Computed values

HSE06 gives a copper-for-tin substitution in chalcopyrite ZnSnAs2 in I-42d, no. 122 (substitution level 1/10) a calculated maximum gap around the Fermi energy of 0.515 eV and a calculated electronic gap between occupied and empty levels of 0.000 eV. As measured, undoped ZnSnAs2 (I-42d) has a band gap of 0.73 eV.

HSE06 gives neutral cadmium on the barium site in double perovskite Ba2CdTeO6 (30 atoms/cell) (remark: doubtful: the cell's symmetry or starting geometry may have kept it from a lower structure) a calculated maximum gap around the Fermi energy of 2.499 eV and a calculated electronic gap between occupied and empty levels of 2.499 eV. Experimentally, undoped Ba2CdTeO6 (I4/m) has a band gap of 3.3 eV (powder, diffuse reflectance).

HISS+SOC gives KCdCl3 in Imma, no. 74 a calculated maximum gap around the Fermi energy of 4.428 eV and a calculated electronic gap between occupied and empty levels of 4.428 eV.

PBEsol gives neutral interstitial cesium in Cs2AuMnBr6 in I4/mmm, no. 139 (30 atoms/cell) (remark: doubtful) a calculated maximum gap around the Fermi energy of 0.201 eV.

HSE06 predicts that a silver-for-titanium substitution in tetragonal PbTiO3 (substitution level 1/8) has a calculated maximum gap around the Fermi energy of 1.992 eV and a calculated electronic gap between occupied and empty levels of 0.000 eV.

B1WC gives a gallium-for-lead substitution in FrPbF3 in R3c, no. 161 (substitution level 1/6) (remark: doubtful: the run may have ended in a false, metastable or unconverged electronic or spin state) a calculated maximum gap around the Fermi energy of 3.193 eV, a calculated electronic gap between occupied and empty levels of 0.000 eV, a total spin magnetic moment of the cell of 0.500 μB and a largest on-site spin moment of 0.211 μB.

HSE06 gives a sulfur-for-oxygen substitution (next to 1 Cr) in CrIn2SbO8 in Cmmm, no. 65 (substitution level 1/16) (remark: doubtful: the cells may differ in a second way, such as a distortion that only some of them made, so their differences needn't come from the stated change) a calculated maximum gap around the Fermi energy of 1.489 eV and a calculated electronic gap between occupied and empty levels of 1.489 eV.

HISS predicts that Mn2SnS6 in C2/m, no. 12 has a calculated maximum gap around the Fermi energy of 0.589 eV, a calculated electronic gap between occupied and empty levels of 0.589 eV and a largest on-site spin moment of 3.612 μB.

r²SCAN+D3(BJ) gives CdZn3Sn2O8 in R-3m a calculated maximum gap around the Fermi energy of 0.949 eV and a calculated electronic gap between occupied and empty levels of 0.949 eV.

HSE06 predicts that a cesium-for-barium substitution in laurionite-type BaHOI (doped with 6.25% cesium) has a calculated maximum gap around the Fermi energy of 5.020 eV and a calculated electronic gap between occupied and empty levels of 0.000 eV.

PBEsol gives Br substituting for Te in Sr2OTe in Cmcm (1 in 8) a calculated maximum gap around the Fermi energy of 1.318 eV and a calculated electronic gap between occupied and empty levels of 0.000 eV.

r²SCAN+D4 gives Mg3Cd3Se4Te2 in P1, no. 1 a calculated maximum gap around the Fermi energy of 1.439 eV and a calculated electronic gap between occupied and empty levels of 1.439 eV.

HSE06 predicts that ferroelectric LiNbO3 has a calculated maximum gap around the Fermi energy of 5.126 eV and a calculated electronic gap between occupied and empty levels of 5.126 eV. In the lab, it shows an optical gap of 3.85 eV (optical absorption).

HSE06 predicts that a manganese-for-boron substitution in wurtzite BP in P6_3mc, no. 186 (substitution level 1/36) has a calculated maximum gap around the Fermi energy of 0.568 eV, a calculated electronic gap between occupied and empty levels of 0.000 eV, a total spin magnetic moment of the cell of 4 μB and a largest on-site spin moment of 3.570 μB. In the lab, undoped BP (adamantine, F-43m) shows a band gap of 2.0 eV (300 K).

HSE06 predicts that Cd3Zn3S4Te2 in Cm, no. 8 has a calculated maximum gap around the Fermi energy of 1.358 eV and a calculated electronic gap between occupied and empty levels of 1.358 eV.

HSE06 predicts that Se substituting for P (site 4 of 8) in TlP5 in Pmc21 (1 in 20) has a calculated maximum gap around the Fermi energy of 0.676 eV and a calculated electronic gap between occupied and empty levels of 0.000 eV.